DFT results

Within HSE06, Ta2Zr2In2AlGa (space group P4mm, #99) (m/n superlattice, m = 2, n = 2) is found to have a volume of 18.9 Å³ per atom.
FeCo3Ga2 (space group Cmmm, #65) was studied in SCAN+rVV10, where its N(E) within ~0.4 eV of E_F equals 0.497 states/eV per atom, its spin polarisation near the Fermi level equals -15.77 % and its highest spin moment of any atom equals 2.974 μB.
Within r2SCAN, Fe3AlSiGe (space group P4/mmm, #123) (m/n superlattice, m = 1, n = 1) is found to have a volume of 11.0 Å³ per atom.
Measurements on RuO2 (P42/mnm) find a band gap of 0 eV (a metal, no gap). rutile ruthenia was studied in SCAN, where its theoretical band gap E_g equals 0.00 eV.
Within r²SCAN+rVV10, HfRu2Cu (space group P4/mmm, #123) is found to have a N(E) within ~0.4 eV of E_F of 0.989 states/eV per atom.
CsRbCd2SbBi (space group Pmm2, #25) (m/n superlattice, m = 1, n = 1) was studied in PBEsol, where its theoretical band gap E_g equals 0.00 eV.
Within r²SCAN-L, HfTiAg2 (space group Pmm2, #25) (m/n superlattice, m = 3, n = 3) (remark: doubtful: it includes the strain energy of another functional's geometry) is found to have an E_form of -0.03 eV per atom.
Within PET-OMAD-S (machine-learned potential), Al6BiSbTe4 (space group P4/nmm, #129) (m/n superlattice, m = 2, n = 2) is found to have a volume of 24.0 Å³ per atom.
Within revTPSS, Sr2Ag2Pd2ZnGe3 (space group P-4m2, #115) (m/n superlattice, m = 1, n = 1) is found to have a theoretical band gap E_g of 0.00 eV.
Within LDA, FeCoNi2 (space group P4/mmm) (remark: doubtful: it includes the strain energy of another functional's geometry) is found to have an E_form of -0.04 eV per atom.
Mg2ZnCdSSe3 (space group Cm, #8) (m/n superlattice, m = 2, n = 2) was studied in PBEsol, where its electron effective mass equals 0.14 m_e.
In the lab, YN (Fm-3m) shows a band gap of 1.5 eV. Within HSE06, rock-salt yttrium(III) nitride is found to have a theoretical band gap E_g of 1.09 eV.
CuPdAu2Ni2Sn4 (space group P3m1) (1 + 1 superlattice) was studied in r2SCAN, where its volume equals 18.0 Å³ per atom.
Within PBEsol, Ag2ScAlO4 (space group P2/m, #10) (m/n superlattice, m = 1, n = 1) is found to have an electron effective mass of 0.54 m_e.
wurtzite GeC (space group P63mc) was studied in GFN1-xTB (tight binding), where its Voigt–Reuss–Hill shear modulus equals 109.2 GPa, its polycrystalline Young's modulus (Hill) equals 266.8 GPa, its C11 equals 317.4 GPa, its C12 equals 93.35 GPa, its C13 equals 61.89 GPa and its C33 equals 370.9 GPa.
Within PBEsol, Sc2AlGaN4 (space group Pm) (1 + 1 superlattice) is found to have a polycrystalline transverse sound velocity of 3.422 km s⁻¹ and an elastic Debye temperature θ_D of 495.8 K.
hexagonal Ti3Sn was studied in PBEsol, where its reflectance at 589 nm equals 51.55 %, its real refractive index (589 nm) equals 3.000, its optical constant k at λ = 589 nm equals 2.962, its real refractive index (193 nm) equals 1.430 and its optical constant k at λ = 193 nm equals 2.467.
Hf2C (space group P-3m1, #164) was studied in HSE06 (remark: doubtful: it includes the strain energy of another functional's geometry), where its E_form equals -0.75 eV per atom.
LaZrCo2Ge2 (space group P-3m1, #164) was studied in LDA (VWN), where its N(E) within ~0.4 eV of E_F equals 0.679 states/eV per atom.
Within TM, Bi2VSbO8 (space group I-4, #82) (m/n superlattice, m = 1, n = 1) is found to have an E_form of -1.74 eV per atom.
In experiments on MnS2 (pyrite, Pa-3), the ordered moment is 5 μB (for Mn). Within HLE17, MnS2 (manganese disulphide) (space group P63/mmc, #194) is found to have a N(E) within ~0.4 eV of E_F of 0.389 states/eV per atom, a spin polarisation near the Fermi level of 51.29 % and a highest spin moment of any atom of 3.408 μB.
Within MACE-MPA-0 (machine-learned potential), KRbGd2Se2S2 (space group Pm, #6) (m/n superlattice, m = 2, n = 2) is found to have a Voigt–Reuss–Hill shear modulus of 22.40 GPa, a polycrystalline Young's modulus (Hill) of 55.23 GPa, a Hill-averaged Poisson ratio of 0.233, an aggregate compressional wave velocity V_P of 3.726 km s⁻¹, a polycrystalline transverse sound velocity of 2.199 km s⁻¹ and an elastic Debye temperature θ_D of 234.4 K.
HfTiI5Br (space group Cm, #8) (m/n superlattice, m = 1, n = 1) was studied in rev-vdW-DF2+SOC, where its N(E) within ~0.4 eV of E_F equals 0.492 states/eV per atom and its maximum magnitude of the site-projected orbital moment equals 0.042 μB.
An ultrathin sheet of Ge2SeTe (two monolayers in the same orientation, selenium above germanium) was studied in mTASK (remark: doubtful), where its workfunction equals 2.68 eV.